crystal	symmetry	case	method	remark	result	lab value
CaPbSe2	P4/mmm	-	AMSET without the carriers' screening of phonons (r²SCAN's bands fitted to HSE06's, with spin-orbit coupling)	-	polar optical phonon (POP) fraction of intrinsic hole scattering at 300 K 100 %; AMSET electrical conductivity at 300 K for a hole concentration of 10¹⁹ cm⁻³ 392 S/cm; μ_h (p = 10¹⁹ cm⁻³, 300 K, AMSET) 245 cm² V⁻¹ s⁻¹	-
LiBaBi	Pnma, no. 62	temperature: 300	Boltzmann equation in PET-MAD, on a structure that the potential relaxed and DFT didn't	-	average lattice thermal conductivity at 300 K from the Boltzmann transport equation with a machine-learned potential 2.10 W/(m·K); BTE-calculated κ_latt in the direction of easiest heat flow at 300 K (ML interatomic potential) 2.51 W/(m·K); lowest principal lattice thermal conductivity (LTC) at 300 K from a phonon BTE calculation with a machine learning potential (MLP) 1.56 W/(m·K); κ_ph anisotropy ratio (max/min, 300 K, MLFF + BTE) 1.61; orientation-averaged phonon thermal conductivity at 300 K excluding phonon-isotope scattering (BTE with MLIP force constants) 2.11 W/(m·K); phonon ⟨Γ/ω⟩ at 300 K (MLIP, BTE) 2.16 %	-
Mg4Ga3Al	I4/mcm, no. 140	-	r2SCAN	-	E_form -0.11 eV atom⁻¹	-
Bi2TeSe	R-3m	-	r²SCAN+rVV10	-	net spin moment 0.00 Bohr magnetons per atom	-
LaLuO3	Pnma	-	HSE06	-	static relative permittivity 32.2	static permittivity 22 (perovskite, single crystal)
(NO)(PF6)	P21	-	r²SCAN+rVV10	-	average volume per atom 11.5 Å³/atom	-
tetragonal WSi2(103) surface	-	-	r2SCAN	-	work function φ 4.55 eV	WSi2 (I4/mmm): work function 4.7 eV (300 K)
Ba3GaN3	P21/c, no. 14	-	HSEsol	-	net spin moment 0.00 Bohr magnetons per atom	-
NaSr6Mg23(100) surface	Fm-3m, no. 225	another cut	r2SCAN	-	γ_surf 0.69 J/m²	-
Y4Ir7Ge6	Im-3m, no. 229	-	r2SCAN	-	modulus of elasticity in shear 104 GPa; elastic modulus 260 GPa	-
ScCuAl4	I4/mmm	-	r2SCAN	-	calculated band gap 0.00 eV	-
Cu4Mo5O17	P-1	-	r2SCAN	-	average volume per atom 12.0 Å³/atom	volume 12.15 Å³/atom (diffraction)
defect chalcopyrite CdAl2S4	-	-	r2SCAN	-	r2SCAN high-frequency relative permittivity 4.71	-
MgMnO3	R-3	temperature: 300	Boltzmann equation in r²SCAN+U	without scattering by spins	mean phonon thermal conductivity κ_ph at 300 K calculated using r2SCAN with a Hubbard U correction 22.3 W/(m·K); lowest directional κ_L at 300 K (r2SCAN+U, phonon BTE) 18.21 W/(m·K); ratio of maximum to minimum directional lattice thermal conductivity at 300 K from the Boltzmann transport equation with r2SCAN+U 1.34	-
Ge5Si3Se8S8	P222, no. 16	-	HSEsol	-	static relative permittivity 5.2	-
LiCuO	I4/mmm	-	HSE06	-	HSE06 maximum zone-center phonon frequency without the non-analytical term correction 627 cm^-1; HSE06 I_IR of the most intense line 499 km/mol per formula unit; total IR intensity per unit volume (HSE06) 31.22 km/mol per Å³; HSE06-calculated ratio of the strongest infrared line's strength to the summed strength of all lines 47 %; strongest IR-active phonon frequency from the HSE06 hybrid functional 579 cm^-1	-